DFT results

HfPtSi [F-43m, #216] by PET-OMat-S (machine-learned potential) => shear modulus (Hill average) 74.35 GPa, Young's modulus (Hill average) 195.8 GPa, elastic constant C11 261.2 GPa, elastic constant C12 136.4 GPa, elastic constant C44 83.59 GPa, Poisson's ratio (Hill average) 0.317
silicon (Si) by PBE => shear modulus (Hill average) 62.56 GPa, Young's modulus (Hill average) 151.8 GPa, elastic constant C11 152.3 GPa, elastic constant C12 56.32 GPa, elastic constant C44 74.68 GPa [experiment: shear modulus = 63.7 GPa (diamond cubic, 300 K, square root of c44(c11-c12)/2 from single-crystal constants), Young's modulus = 169 GPa (along cantilever length), C11 = 166 GPa (diamond, ultrasonic wave propagation), C12 = 64 GPa (cubic, single crystal, 298 K), C44 = 80 GPa (cubic)]
bismuth pentafluoride (BiF5) [I4/m, #87] by PBE+D3(BJ) => shear modulus (Hill average) 13.24 GPa, Young's modulus (Hill average) 32.02 GPa, elastic constant C11 14.46 GPa, elastic constant C12 6.05 GPa, elastic constant C13 3.02 GPa
NbW2MoSi8 [P2/m] by PET-MAD-S 1.6 (machine-learned potential) => shear modulus (Hill average) 164.2 GPa, Young's modulus (Hill average) 380.9 GPa, Poisson's ratio (Hill average) 0.160, longitudinal speed of sound in a polycrystal 7.140 km/s, transverse speed of sound in a polycrystal 4.542 km/s, elastic Debye temperature 623.1 K
CdHg2Se3 [C222, #21] by MACE-MPA-0 (machine-learned potential) => shear modulus (Hill average) 12.92 GPa, Young's modulus (Hill average) 34.90 GPa
Al2B2N3P [Pm, #6] by MACE-MPA-0 (machine-learned potential) => shear modulus (Hill average) 70.53 GPa, Young's modulus (Hill average) 184.0 GPa, Poisson's ratio (Hill average) 0.304, longitudinal speed of sound in a polycrystal 9.004 km/s, transverse speed of sound in a polycrystal 4.778 km/s, elastic Debye temperature 738.3 K
Y3InN4 [R-3m] by SevenNet-0 (machine-learned potential) => shear modulus (Hill average) 60.70 GPa, Young's modulus (Hill average) 159.1 GPa, elastic constant C11 240.0 GPa, elastic constant C12 104.0 GPa, elastic constant C13 82.44 GPa, elastic constant C33 243.2 GPa
Ge5Si7 [P3m1, #156] by PET-OMAD-S (machine-learned potential) => shear modulus (Hill average) 45.98 GPa, Young's modulus (Hill average) 115.3 GPa, elastic constant C11 143.4 GPa, elastic constant C12 51.82 GPa, elastic constant C13 36.60 GPa, elastic constant C33 166.4 GPa
simple cubic Ge [Pm-3m] by GFN1-xTB (tight binding) => shear modulus (Hill average) 28.68 GPa, Young's modulus (Hill average) 78.52 GPa, elastic constant C11 150.8 GPa, elastic constant C12 74.27 GPa, elastic constant C44 23.63 GPa [experiment: Ge (Fd-3m): shear modulus = 53 GPa, Young's modulus = 138 GPa]
Cu2HfSe4Zn [I-4, #82] by MACE-MPA-0 (machine-learned potential) => shear modulus (Hill average) 15.64 GPa, Young's modulus (Hill average) 42.99 GPa, elastic constant C11 74.64 GPa, elastic constant C12 48.96 GPa, elastic constant C13 49.05 GPa, elastic constant C33 70.52 GPa
Si4Ta3W [Pmm2, #25] by PET-MAD-S 1.6 (machine-learned potential) (remark: doubtful: it relaxed to a cell whose proportions differ from the given one's by over 8%) => shear modulus (Hill average) 65.49 GPa, Young's modulus (Hill average) 175.7 GPa
As5Ga6N [P3m1, #156] by GFN1-xTB (tight binding) => shear modulus (Hill average) 26.62 GPa, Young's modulus (Hill average) 69.71 GPa, elastic constant C11 97.90 GPa, elastic constant C12 51.68 GPa, elastic constant C13 31.64 GPa, elastic constant C33 122.7 GPa
CuAu-ordered AsGa2Sb, lattice parameters set to Al2AsSb values by PET-OMat-S (machine-learned potential) => shear modulus (Hill average) 32.92 GPa, Young's modulus (Hill average) 81.67 GPa, elastic constant C11 101.7 GPa, elastic constant C12 19.38 GPa, elastic constant C13 36.92 GPa, elastic constant C33 82.40 GPa
AlAsInP [Pmm2, #25] by MACE-MPA-0 (machine-learned potential) => shear modulus (Hill average) 31.19 GPa, Young's modulus (Hill average) 81.95 GPa
BaCd2P2 [P-3m1, #164] by CHGNet 0.3.0 (machine-learned potential) => shear modulus (Hill average) 10.18 GPa, Young's modulus (Hill average) 27.80 GPa, elastic constant C11 54.31 GPa, elastic constant C12 31.79 GPa, elastic constant C13 25.99 GPa, elastic constant C33 40.45 GPa
CN3Ti4 [Pm-3m, #221], 7.5 GPa by GFN1-xTB (tight binding) => shear modulus (Hill average) 126.7 GPa, Young's modulus (Hill average) 329.4 GPa, elastic constant C11 451.4 GPa, elastic constant C12 185.9 GPa, elastic constant C44 122.8 GPa, Poisson's ratio (Hill average) 0.300
AsGa3InSb3 [Amm2, #38] by MACE-MPA-0 (machine-learned potential) => shear modulus (Hill average) 21.95 GPa, Young's modulus (Hill average) 56.87 GPa, Poisson's ratio (Hill average) 0.296, Vickers hardness (empirical estimate) 3.314 GPa, longitudinal speed of sound in a polycrystal 3.786 km/s, transverse speed of sound in a polycrystal 2.039 km/s
MoSSe [P-3m1] by GFN1-xTB (tight binding) (remark: doubtful: it relaxed to a cell whose proportions differ from the given one's by over 8%) => shear modulus (Hill average) 22.70 GPa, Young's modulus (Hill average) 58.77 GPa, elastic constant C11 135.8 GPa, elastic constant C12 35.77 GPa, elastic constant C13 10.57 GPa
zirconium diselenide (ZrSe2) [P-3m1, #164] by PBE+D3(BJ) => shear modulus (Hill average) 26.88 GPa, Young's modulus (Hill average) 64.30 GPa, elastic constant C11 112.6 GPa, elastic constant C12 22.67 GPa, elastic constant C13 7.98 GPa, elastic constant C33 47.20 GPa
HgP6Sn3Zn2 [P-4m2, #115] by PET-MAD-S 1.6 (machine-learned potential) => shear modulus (Hill average) 35.53 GPa, Young's modulus (Hill average) 90.31 GPa, elastic constant C11 118.4 GPa, elastic constant C12 28.46 GPa, elastic constant C13 49.95 GPa, elastic constant C33 97.68 GPa
Cd2Hg2S3Se [P3m1] by PET-OMat-S (machine-learned potential) => shear modulus (Hill average) 16.08 GPa, Young's modulus (Hill average) 43.50 GPa, elastic constant C11 71.19 GPa, elastic constant C12 41.02 GPa, elastic constant C13 34.45 GPa, elastic constant C33 80.53 GPa
GeMoNiSi [P21/m, #11] by PET-OMat-S (machine-learned potential) => shear modulus (Hill average) 62.46 GPa, Young's modulus (Hill average) 165.2 GPa
ScSb3Se2Te4 [R3m] by MACE-MPA-0+D3(BJ) (machine-learned potential) => shear modulus (Hill average) 17.42 GPa, Young's modulus (Hill average) 44.37 GPa, elastic constant C11 64.87 GPa, elastic constant C12 20.28 GPa, elastic constant C13 21.17 GPa, elastic constant C33 43.64 GPa
SSe3Sn4 [Pmmm, #47] by PBEsol => shear modulus (Hill average) 31.85 GPa, Young's modulus (Hill average) 80.48 GPa